First-principles data

Compound & Symmetry & Case & Functional & Result & measured \\
\hline
Na6Te5 & R-3m & gap: HSE06, wavelength: 589, thickness: 500 & r2SCAN & calculated Kane energy parameter of the lowest vertical band-to-band transition 0.05 eV & - \\
Ca3F16Li8Mg & I4/mmm, no. 139 & - & r2SCAN & ΔE_f -3.56 eV per atom & - \\
Cl2GeNa2Se & Pmn21, no. 31 & - & r2SCAN+rVV10, averaged at 300 K & avg. m_h* 0.18 mₑ & - \\
Br3Ca2InS2 & C2/m, no. 12 & - & r2SCAN & electron effective mass m* 0.48 mₑ & - \\
Cs2MgO4Si & Cmc21, no. 36 & start: r²SCAN & G0W0 from r2SCAN & lowest direct QP gap from one-shot GW starting from r2SCAN 6.96 eV; ΔE_g (direct minus fundamental, G0W0 from r²SCAN) 0.01 eV & - \\
calcium uranate & R-3m, no. 166 & - & r2SCAN & crystallographic density D_x 7.44 g/cm3; formation energy ΔE_cp relative to the most competing phases -122 meV atom⁻¹; cohesive energy E_c 6.63 eV per atom & density 7.45 g/cm³ \\
NbS2Cl2 & C2/m & - & r2SCAN+D3 & cell volume per atom 21.6 Å3/atom & volume 21.75 Å³/atom (diffraction) \\
AgBrCl & P-1, no. 2 & wavelength: 633, thickness: 10 & r2SCAN & lowest plasma energy ħω_p over all polarisations 0.39 eV; transparency bandwidth above the lowest plasmon energy 0.58 eV; reflectivity at 633 nm 33 %; plasmonic quality factor −ε_1/ε_2 at 633 nm 0.21; CIELAB L* 66; CIE a* -5 & - \\